Calculated properties

Task: estimate the evGW0@r2SCAN result for Ga2Te5 (I4/m) (+3% uniaxial strain along [100], other dimensions held).
Answer: calculated direct band gap 1.975 eV
In experiments on Ga2Te5 (I4/m), the smallest direct gap is 1.36 eV (film, optical absorption corrected for scattering).

Task: estimate the HSE06 result for V2CSb (P6_3/mmc).
Answer: V/N 13.3 Å³/atom

Q: What does PBEsol give for Os2CoGe (F-43m)?
A: The D(E) averaged from about 0.2 eV below to about 0.2 eV above EF is 1.310 states/eV per atom, the Fermi-surface average of vF is 2.382 10⁵ m/s, the near-EF spin polarization is -33.86 % and the max. atomic spin moment ms is 1.311 μ_B.

Q: What does r2SCAN0 give for CsRbSrH4 (Cmcm) (on the lattice of CsRbCaH4)?
A: The calculated direct band gap is 4.809 eV.

Task: estimate the HSE06 result for Nb2CoNiSi2 (R-3m).
Answer: D(E) averaged from about 0.2 eV below to about 0.2 eV above EF 0.376 states/eV per atom

Task: estimate the r2SCAN0 result for zirconium molybdate (P-3m1) (at a pressure of 3 GPa).
Answer: calculated direct band gap 5.585 eV

Q: What does SevenNet-0 (machine-learned potential) give for CaMg2As2O8 (R-3)?
A: The V/N is 12.2 Å³/atom.

Q: What does vdW-DF3-opt1 give for ZnMoN2 (P6_3mc)?
A: The D(E) averaged from about 0.2 eV below to about 0.2 eV above EF is 0.036 states/eV per atom.